As measured, TlBiS2 (R-3m) has a volume of 26.59 Å³/atom (295 K, diffraction). When thallium bismuth disulfide (R-3m, no. 166) is calculated with r²SCAN+rVV10+SOC, the cell volume per atom is 26.5 Å3/atom. When chalcopyrite CuBSe2 is calculated with PET-MAD-S 1.6 (machine-learned potential), the cell volume per atom is 16.9 Å3/atom. We ran PET-OMat-S (machine-learned potential) on Ga4Al2P3As3 (P-4m2, no. 115) (uniaxial strain ∥ [100]: +4.5%) and found that its cell volume per atom is 22.7 Å3/atom. We ran SG4 on In5N2PAs2 (Cm, no. 8) and found that its cell volume per atom is 21.6 Å3/atom. When HfThCl8 (I-4m2, no. 119) is calculated with r²SCAN, the cell volume per atom is 25.3 Å3/atom. Experimentally, SrZnO2 (Pnma) has a volume of 13.90 Å³/atom (diffraction). When strontium zincate (P3121, no. 152) is calculated with SevenNet-l3i5 (machine-learned potential), the cell volume per atom is 15.8 Å3/atom. We ran GGA-PBEsol on Zn2SSe (P3m1, no. 156) ((0001)-plane biaxial strain: -0.5%) and found that its cell volume per atom is 20.7 Å3/atom. We ran HSE06+D3(BJ) on La2TeSeCl2 (Pmm2, no. 25) and found that its cell volume per atom is 33.1 Å3/atom. When HgZn2SSe2 (Imm2, no. 44) is calculated with GGA-PBEsol, the cell volume per atom is 23.3 Å3/atom. When Mo3W3Pt2 (C2) is calculated with HSEsol, the cell volume per atom is 15.2 Å3/atom. We ran HISS on ZnSiN2 (I-42d) (-2% biaxial strain in the (110) plane) and found that its cell volume per atom is 9.8 Å3/atom. When HfIr4Al3 (P4/mmm) is calculated with GGA-PBEsol, the cell volume per atom is 14.4 Å3/atom. When Zn5SSe3Te (R3m, no. 160) is calculated with SevenNet-l3i5 (machine-learned potential), the cell volume per atom is 24.1 Å3/atom. When Rb2CaBr2I2 (I4/mmm) is calculated with LDA, the cell volume per atom is 37.9 Å3/atom. We ran PET-MAD-S 1.6 (machine-learned potential) on ThCr2Si2-type LaNi2As2 ((001)-plane biaxial strain: -1.5%) and found that its cell volume per atom is 17.2 Å3/atom. We ran r²SCAN on SrZn2GaGe (I4mm) and found that its cell volume per atom is 20.0 Å3/atom. When MgZn3Si2O8 (Cm, no. 8) is calculated with r²SCAN+D4, the cell volume per atom is 8.8 Å3/atom. When Ru2Ni2GeSi (P4mm) is calculated with PET-OMat-S (machine-learned potential), the cell volume per atom is 12.9 Å3/atom. When PbTiO3 (P4mm) is measured, the volume is 12.66 Å³/atom (90 K, diffraction). We ran HSE on lead(II) titanate (C2/m, no. 12) and found that its cell volume per atom is 14.3 Å3/atom. We ran SCAN+rVV10 on In5AlAs2Sb4 (P3m1, no. 156) ((0001)-plane biaxial strain: -2%) and found that its cell volume per atom is 30.4 Å3/atom. We ran r²SCAN on Zn2InN (R-3m, no. 166) and found that its cell volume per atom is 15.0 Å3/atom. We ran PET-OMat-S+D3(BJ) (machine-learned potential) on YTi2TaO8 (I-4m2) and found that its cell volume per atom is 12.5 Å3/atom. When Mg2CoSn (P63/mmc, no. 194) (uniaxial strain ∥ [11-20]: -1%) is calculated with GGA-PBEsol, the cell volume per atom is 17.8 Å3/atom. Measurements on Ba2PbO4 (I4/mmm) find a volume of 17.44 Å³/atom (diffraction). When Ruddlesden-Popper Ba2PbO4 (I4/mmm) is calculated with PET-OMAD-S (machine-learned potential), the cell volume per atom is 17.6 Å3/atom.